intermetallic Ta$_3$In [Pm-3n], under 6 GPa pressure
functional: GGA-PBEsol
average volume per atom: 17.7 Å^3/atom

Ca$_2$Mg$_2$AsS$_2$Cl [Imm2]
functional: PET-MAD-S 1.6 (machine-learned potential)
average volume per atom: 21.8 Å^3/atom

cubic BaSi$_2$
functional: GGA-PBEsol
average volume per atom: 24.6 Å^3/atom
experiment: BaSi2 (P-3m1): volume 25.20 Å³/atom (diffraction)

Ag2 Be1 I4 [I4̄2m]
functional: GFN1-xTB (tight binding)
average volume per atom: 35.3 Å^3/atom

strontium silver lead sulfide SrAg$_2$PbS$_4$ [I-42m], -1.5% uniaxial strain parallel to [100]
functional: PET-MAD-S 1.6 (machine-learned potential)
average volume per atom: 23.6 Å^3/atom

2H-WTe2 [P63/mmc], +1.6% uniaxial strain along [0001]
functional: vdW-DF-cx
average volume per atom: 25.4 Å^3/atom

NaCl-type CdS
functional: r²SCAN
average volume per atom: 20.3 Å^3/atom
experiment: CdS (F-43m): volume 24.81 Å³/atom (diffraction)

intermetallic Sr$_3$MgAg$_2$ [P4/mmm]
functional: r2SCAN+SOC
average volume per atom: 32.0 Å^3/atom